Calculated properties

Cs6Te2SeS in P3, #143 | GGA-PBEsol | c13: 9.93 GPa | c33: 19.22 GPa | c44: 8.35 GPa | ν_VRH: 0.297 | polycrystalline longitudinal sound velocity: 2.273 km s⁻¹ | transverse elastic wave velocity in the polycrystal: 1.221 km s⁻¹
NbAuLi in Cmme, #67 | HISS | volume: 17 Å^3/atom
TiAl3N4 in Pm-3m, #221 | DFT-LDA | calculated band-gap energy: 0.0 eV
Ba2CdWO6 in I4/m, #87, at 2 GPa | DFT-LDA | volume: 14 Å^3/atom
NaCl-type silver(I) iodide | DFT-LDA | volume: 26 Å^3/atom [experimental value: AgI (P6mm): volume = 34.45 Å³/atom (diffraction)]
HfTiCN in I41md, #109 | GGA-PBEsol | minimum optical phonon frequency ω_min at the Γ point (imaginary modes negative): 173.8 cm-1 | phonon-limited in-plane resistivity ρ_ab at room temperature: 15.25 micro-ohm cm | phonon-limited electrical resistivity ρ_c at room temperature: 23.14 micro-ohm cm | electron-phonon mass enhancement parameter λ: 0.442 | conduction-electron mean free path at room temperature: 6.693 nm
ordered Sc0.5Al0.5N in R-3m, #166, at 2.5 GPa | GAM | minimum optical phonon frequency ω_min at the Γ point (imaginary modes negative): 185.0 cm-1
Hf2MoCu in Fm-3m, #225, constrained to the Hf2MoPd lattice | DFT-LDA | DOS near E_F (about ±0.2 eV): 0.722 states/eV per atom | average v_F: 4.020 10⁵ m/s
SnGeMoSiO6 in R3, #146 | r2SCAN+rVV10 (remark: doubtful: the cell and its end members may not have kept one structure) | enthalpy of mixing ΔH_mix from the R3 end members Sn2MoSiO6 and Ge2MoSiO6: -3.682 meV per atom
Zr3Nb3Ir2 in R32, #155 | DFT-LDA | DOS near E_F (about ±0.2 eV): 0.819 states/eV per atom
Sc5Al3N8 in P4mm | SG4 | volume: 10 Å^3/atom
cubic yttrium oxyfluoride in F-43m, #216 | optB88-vdW | calculated band-gap energy: 5.7 eV [experimental value: YOF (R-3m): band gap = 7.2 eV (powder)]
MgZnO2 in P3m1, +2% biaxial strain in the (0001) plane, other dimensions held | GGA-PBEsol | strain-induced change in total energy: 7.649 meV per atom | mean in-plane normal stress in the tension-positive convention: 5.745 GPa
Cd2AsBr in I-42d, #122 | PBEsol+D3 | volume: 29 Å^3/atom
InAlS3 in R3m, #160, (0001) biaxial strain, ε = +0.75% | DFT-LDA | volume: 21 Å^3/atom
ScAgGa in P-6m2, #187, under uniaxial strain of +1.5% in the [1-100] direction, other dimensions fixed | r²SCAN | minimum optical phonon frequency ω_min at the Γ point (imaginary modes negative): 95.02 cm-1
VIrSi in F-43m | mBEEF | conduction-band effective mass: 0.39 m0
K4ZnSb2 in R-3m, #166 | GGA-PBEsol | minimum optical phonon frequency ω_min at the Γ point (imaginary modes negative): 25.14 cm-1
Co2Ir in P-6m2, on the lattice of Ru2Ir | GGA-PBEsol | ⟨d_NN⟩: 2.632 Å | average of the 12 shortest interatomic distances from the Co site: 2.668 Å
BaSrAuGe in R3m, #160 | optB88-vdW | DOS near E_F (about ±0.2 eV): 0.886 states/eV per atom | average v_F: 2.489 10⁵ m/s
Sn4CdSe5 in I4/m, #87 | GGA-PBEsol | ρ_calc: 6.354 g/cm^3 | ⟨d_NN⟩: 2.878 Å | unit-cell edge length a: 9.304 Å | c lattice constant: 5.930 Å | average of the 5 shortest interatomic distances from the Cd site: 2.865 Å
ordered InAs0.8Sb0.2 in I-4m2, #119 | r²SCAN (remark: without LO-TO splitting) | highest optical phonon frequency at Γ: 221 cm-1
BaCaBiSbO6 in R3 | r²SCAN | static k value: 24
Au3NbTe4 in P-43m, #215 | DFT-LDA | volume: 29 Å^3/atom
LaPt2Ge2 in I4/mmm, #139 | rev-vdW-DF2 | DOS near E_F (about ±0.2 eV): 0.609 states/eV per atom
ordered Cd0.25Mg0.75O in P-4m2, #115 | r2SCAN-L | calculated lowest direct band-gap energy E_dir: 1.985 eV
CaSnF6 in P312, #149, at 8 GPa | QSGW | calculated band-gap energy: 11.9 eV
LaYHgZn in F-43m | AM05 (remark: without LO-TO splitting) | highest optical phonon frequency at Γ: 141 cm-1
TiTe2 in Cm | rVV10 | unit-cell edge length a: 6.591 Å | b: 3.806 Å | c lattice constant: 7.152 Å | ρ_calc: 5.894 g/cm^3 | ⟨d_NN⟩: 2.822 Å | average distance between Te and its 3 nearest neighbours: 2.824 Å [experimental value: TiTe2 (P-3m1): density = 6.24 g/cm³]
Mg2ZnO3 in I4/mmm, #139, at 4 GPa | r²SCAN | volume: 9 Å^3/atom
MgZnSSe in R3m, #160 | r²SCAN (remark: without LO-TO splitting) | highest optical phonon frequency at Γ: 387 cm-1
Hf3SSe3Te2 in P3m1, #156 | rVV10 | DOS near E_F (about ±0.2 eV): 0.230 states/eV per atom | G_Hill: 20.47 GPa | Young's modulus E in the Hill approximation: 50.84 GPa | c11: 93.60 GPa | c12: 19.06 GPa | c13: 13.18 GPa